Simulation summary

| formula | symmetry | system | functional | result | observed |
|---|---|---|---|---|---|
| trigonal CaCo<sub>2</sub>O<sub>6</sub> | P-31m | uniaxially strained by +1.5% along [11-20] | r2SCAN+rVV10 | calculated band-gap energy 0.00 eV | - |
| Al3GaP2AsSb | Pmm2 | - | GFN1-xTB (tight binding) | longitudinal wave velocity of the polycrystalline aggregate 5.409 km s⁻¹; polycrystalline shear wave velocity 2.837 km s⁻¹; elastic-constant Debye temperature T<sub>D</sub> 334.0 K | - |
| Heusler FeCo<sub>2</sub>Ge | - | uniaxially strained by +1.6% along [111] | LAK | net magnetic moment μ 1.50 μB/atom | unstrained FeCo2Ge (full-Heusler, Fm-3m): saturation moment per atom 1.425 μB |
| trigonal ZrNbAlC | P-3m1 | - | TPSS | ΔE<sub>f</sub> -0.66 eV/atom | - |